PBEsol predicts that ordered Hf0.5Zr0.5Mo2 (F-43m, no. 216) (at 5 GPa) has a volume per atom of 17.3 Å3/atom. PBE gives ordered Cd0.5Zn0.5Te (P-4m2, no. 115) a volume per atom of 33.0 Å3/atom. GFN1-xTB (tight binding) gives B4SbP3 (P-43m) (+1% biaxial strain in the (110) plane) a volume per atom of 13.3 Å3/atom. PBEsol predicts that ZrS2 (Fm-3m) has a volume per atom of 19.8 Å3/atom. PBE predicts that CoNiSi4 (R-3m, no. 166) (+3% uniaxial strain along [0001]) has a volume per atom of 13.2 Å3/atom. PBEsol predicts that defect chalcopyrite mercury gallium selenide (-1% biaxial strain in the (110) plane) has a volume per atom of 25.1 Å3/atom. PBE gives HfRuSi (F-43m) (at 16 GPa) a volume per atom of 16.8 Å3/atom. PBE predicts that Pr2Co15Al2 (R-3m, no. 166) has a volume per atom of 13.3 Å3/atom. When Si (Fd-3m) is measured, the volume is 20.02 Å³/atom (298 K, diffraction). SCC-DFTB (tight binding) gives β-tin Si (I41/amd) a volume per atom of 16.6 Å3/atom. LDA gives CdI2-type hafnium diselenide a volume per atom of 23.6 Å3/atom. LDA gives GeSiCSn (P3m1, no. 156) a volume per atom of 17.7 Å3/atom. PW91 gives Sr2NbZrO6 (P4/mmm, no. 123) a volume per atom of 14.0 Å3/atom. PBE predicts that Mg4As2S (P3m1, no. 156) (P3m1 order with 50% unlike pairs) has a volume per atom of 27.6 Å3/atom. PBE gives Hf5Al2C3 (R-3m) a volume per atom of 15.9 Å3/atom. PBEsol predicts that LiFe2ZnAs2 (P4mm, no. 99) (+1% uniaxial strain along [001]) has a volume per atom of 13.9 Å3/atom. Measurements on unstrained WP (Pnma) find a volume of 14.39 Å³/atom (diffraction). rVV10 predicts that tungsten phosphide (P-6m2, no. 187) (+2% uniaxial strain along [11-20]) has a volume per atom of 15.1 Å3/atom. MACE-MPA-0 (machine-learned potential) gives HfZr2TiN4 (Pmm2, no. 25) a volume per atom of 11.5 Å3/atom. PBEsol predicts that selenospinel CuRh2Se4 (at 5 GPa) has a volume per atom of 18.3 Å3/atom. TPSS predicts that HfCo2Si2 (I4/mmm, no. 139) has a volume per atom of 13.0 Å3/atom. SevenNet-0 (machine-learned potential) gives CdInGaO4 (Imma) (-0.75% biaxial strain in the (100) plane) a volume per atom of 13.1 Å3/atom. r2SCAN gives TiWSi4 (Amm2) (-3.6% biaxial strain in the (001) plane) a volume per atom of 13.7 Å3/atom. PBE predicts that YV5Al7 (Imm2) has a volume per atom of 16.4 Å3/atom. PBE predicts that ordered In0.75Ga0.25P (P-43m, no. 215) (-1% uniaxial strain along [110]) has a volume per atom of 24.8 Å3/atom. optB88-vdW gives TiMoGe2 (P-6m2, no. 187) (+2.4% biaxial strain in the (0001) plane) a volume per atom of 16.8 Å3/atom.